| compound | symmetry | system | functional | remark | result | observed |
|---|---|---|---|---|---|---|
| Hf2BN | Cmcm | (100) surface, 8.3 Å film | r2SCAN | doubtful | density of states within about 0.2 eV of the Fermi level 0.427 states/eV per atom | - |
| Ba<sub>3</sub>SnN | #194 | - | PET-OMAD-S (machine-learned potential) | - | shear modulus (Hill average) 6.35 GPa; Young's modulus (Hill average) 17.30 GPa; elastic constant C11 37.43 GPa; elastic constant C12 13.36 GPa; elastic constant C13 6.49 GPa; elastic constant C33 62.12 GPa | - |
| In<sub>4</sub>Se<sub>3</sub>S | #160 | tin on the indium site (site 1 of 4), 1 in 16 | r2SCAN+D3(BJ) | doubtful: the moment doesn't fit the electron count, so bands are partly filled on this k-mesh | net spin moment of the cell 0.696 μB; largest spin moment on one atom 0.097 μB | - |
| MnRh<sub>4</sub>NiGa<sub>2</sub> | #123 | cobalt on the nickel site, 1 in 4 | r2SCAN | - | density of states within about 0.4 eV of the Fermi level 0.435 states/eV per atom; spin polarisation near the Fermi level -27.80 %; net spin moment of the cell 28.61 μB; largest spin moment on one atom 3.947 μB | - |
| ScPdSi | - | (11-20) surface slab, about 11 Å thick (on the ordered crystal's own axes) | r2SCAN | - | density of states within about 0.2 eV of the Fermi level 0.417 states/eV per atom | - |
| MgAu<sub>2</sub>F<sub>8</sub> | #14 | bismuth on the magnesium site, 1 in 4 | HISS | - | calculated gap between filled and empty levels 3.599 eV; net spin moment of the cell 1 μB; largest spin moment on one atom 0.688 μB | - |
| famatinite-type Cu<sub>3</sub>SbSe<sub>4</sub> | - | sodium on the antimony site, 1 in 4 | PBEsol | - | substitution energy -0.13 eV | - |
| Zr2CuZn6 | - | (0001) film, about 11 Å thick (on the ordered crystal's own axes), with Ag for the outermost Zn | PBEsol | - | calculated band gap 0.00 eV | - |
| strontium arsenide (Sr<sub>3</sub>As<sub>2</sub>) | #71 | (010) surface, 11.9 Å film | r2SCAN | - | electron affinity 2.61 eV | - |
| MgPtAs | #216 | neutral arsenic-on-platinum antisite, 48-atom cell | mBEEF | doubtful | density of states within about 0.4 eV of the Fermi level 0.352 states/eV per atom | - |
| Ga<sub>4</sub>N<sub>2</sub>PAs | #8 | (010) surface, 3.5 Å film | HSE06 | - | electron affinity 2.80 eV | - |
| Sr6N2OF3 | C2/m | neutral Cu interstitial, 36-atom cell | HSE06 | doubtful: the average over energy may be far from the value at the Fermi level itself, and can even change the other way | density of states within about 0.4 eV of the Fermi level 0.070 states/eV per atom | - |
| barium nitride hydride (Ba<sub>2</sub>NH) | #164 | arsenic on the nitrogen site, 1 in 9 | r2SCAN | - | lattice constant a 3.984 Å; lattice constant c 7.006 Å; mean distance from the doped site to its 6 nearest neighbours 3.038 Å; change in volume per atom 4.707 % | - |
| Si<sub>3</sub>C | #164 | arsenic on the silicon site (next to 1 C), 4.17% As | HSE06 | - | density of states within about 0.4 eV of the Fermi level 0.132 states/eV per atom | - |
| Ti2MnTe6 | C2/m | sheet, 1 layer | LDA | - | net magnetic moment 0.33 μB per atom | - |
| BaPt<sub>2</sub>Al<sub>2</sub> | #139 | - | PBEsol | - | formation energy -0.89 eV per atom | - |
| Pt<sub>3</sub>ZrTeSe<sub>7</sub> | #156 | neutral zirconium self-interstitial, 36-atom cell | HSE06+D3(BJ) | - | density of states within about 0.4 eV of the Fermi level 0.300 states/eV per atom | - |
| Co<sub>3</sub>Cu<sub>2</sub> | #166 | (10-11) surface, 8.5 Å film | MACE-MPA-0 (machine-learned potential) | - | surface energy 2.03 J/m² | - |
| In<sub>5</sub>Al<sub>3</sub>P<sub>7</sub>Sb | #6 | neutral aluminum-on-indium antisite (site 2 of 5), 32-atom cell | TPSS | - | calculated widest gap near the Fermi level 0.888 eV; calculated gap between filled and empty levels 0.888 eV | - |
| W<sub>2</sub>S<sub>3</sub>Se | #11 | ultrathin sheet, 1 layer | rev-vdW-DF2 | - | mean distance to the nearest neighbour 2.434 Å; height between the outermost atoms 3.312 Å; lattice constant a 3.201 Å; lattice constant b 5.538 Å | - |
| Na<sub>6</sub>CdGe<sub>2</sub> | #12 | antimony on the cadmium site, 1 in 4 | LDA | - | density of states within about 0.4 eV of the Fermi level 0.297 states/eV per atom | - |
| AgCuZnGeTe<sub>4</sub> | #82 | gallium on the zinc site, 1 in 5 | HSE12 | - | density of states within about 0.4 eV of the Fermi level 0.127 states/eV per atom | - |
| monoclinic yttrium niobate | - | hafnium on the yttrium site, 1 in 8 | r2SCAN | - | calculated widest gap near the Fermi level 3.784 eV; calculated gap between filled and empty levels 0.000 eV | undoped YNbO4 (C2/c): band gap 4.1 eV (powder, absorption edge and luminescence excitation) |
| Co2PdPtNi5 | Cm | - | SevenNet-0 (machine-learned potential) | - | transverse speed of sound in a polycrystal 2.438 km/s; elastic Debye temperature 358.2 K | - |
| Zr<sub>5</sub>AlSn<sub>3</sub> | #193 | boron on the aluminum site, 1 in 4 | SG4 | - | density of states within about 0.4 eV of the Fermi level 0.649 states/eV per atom | - |
| BaSrPtZn | #160 | neutral strontium-on-platinum antisite, 28-atom cell | PBEsol | - | density of states within about 0.4 eV of the Fermi level 0.805 states/eV per atom | - |
| 2H-niobium disulfide | - | - | r2SCAN+D3(BJ) | - | lattice constant a 3.330 Å; lattice constant c 11.93 Å | a = 3.33, c = 11.95 Å (X-ray diffraction) |
| InAl3As3Sb | R3m | (11-20) surface, 6.3 Å film | PET-OMAD-S (machine-learned potential) | - | surface energy 0.64 J/m² | - |
| Sr2CuO3 | Immm | Ba substituting for Sr, 1 in 10 | r2SCAN | - | density of states within about 0.4 eV of the Fermi level 0.124 states/eV per atom | - |
| Ag<sub>2</sub>CuNTe<sub>4</sub> | #113 | - | r2SCAN+SOC | - | volume 25.7 Å³ per atom | - |
| Y<sub>4</sub>SiSe<sub>3</sub> | #139 | (100) surface, 5.7 Å film | r2SCAN+SOC | doubtful | density of states within about 0.2 eV of the Fermi level 0.375 states/eV per atom | - |
| vacancy-ordered double perovskite Cs2HfBr6 | Fm-3m | (111) surface, 12.4 Å film | PBEsol | - | surface energy 0.06 J/m² | - |